First-principles data

At the r2SCAN+U level, Li3Mo4O8 in C2 shows a volume of 11 Å³/atom.
At the GGA-PBE level, monoclinic Sc4MnSi4 in C2/m shows a volume of 17 Å³/atom.
According to r²SCAN, monoclinic BaCuBS3 in C2/m has a volume of 23 Å³/atom.
At the r2SCAN+rVV10 level, Ag4(AsO4)Cl in I-4 shows a volume of 16 Å³/atom.
At the GGA-PBE level, orthorhombic HoWC2 in Pnma shows a volume of 13 Å³/atom.
According to r²SCAN, La2YMn3P3O3 in Pmmn has a volume of 18 Å³/atom.
At the r2SCAN+D3 level, triclinic (C3H4N2)(C2N2S4) in P1 shows a volume of 15 Å³/atom.
According to GGA-PBE, cubic MgMnN2 in Fd-3m has a volume of 9 Å³/atom.
According to r²SCAN, tetragonal Mn8Al9Si7 in P4mm has a volume of 12 Å³/atom.
According to r²SCAN, rhombohedral KGdPt5Cd2 in R-3m has a volume of 20 Å³/atom.
According to r2SCANh, orthorhombic Li5CuO3 in Immm has a volume of 9 Å³/atom.
According to GGA-PBE, Cs2HfTe3 in Cmcm has a volume of 47 Å³/atom.
As measured, ZrFe6Ge6 (P6/mmm) has a volume of 13.59 Å³/atom (diffraction). At the GGA-PBE level, hexagonal ZrFe6Ge6 in P6/mmm shows a volume of 14 Å³/atom.
According to r2SCAN+U, tetragonal Mg4Ni2PtO8 in I4/mmm has a volume of 10 Å³/atom.
According to HSE06, Na2TiN2 in P42/mcm has a volume of 18 Å³/atom.
According to r²SCAN, rhombohedral NaSnS2 in R-3m has a volume of 22 Å³/atom.
According to r2SCAN+U, tetragonal Cs3K2Ni3F11 in P4mm has a volume of 16 Å³/atom.
At the r²SCAN level, tetragonal SrSm2Al2O7 in I4/mmm shows a volume of 11 Å³/atom.
At the r²SCAN level, monoclinic CsLiWO4 in P2/c shows a volume of 16 Å³/atom.
At the r2SCAN+rVV10 level, rhombohedral LuBiCl6 in R-3 shows a volume of 27 Å³/atom.
At the r²SCAN level, rhombohedral Ca5CdSn3 in R-3m shows a volume of 31 Å³/atom.
At the r²SCAN level, cubic LaRe4P12 in Im-3 shows a volume of 16 Å³/atom.
At the r2SCAN+U level, Cs3VI2Br3 in Cmcm shows a volume of 42 Å³/atom.
At the r²SCAN level, hexagonal SrBeSi in P63/mmc shows a volume of 22 Å³/atom.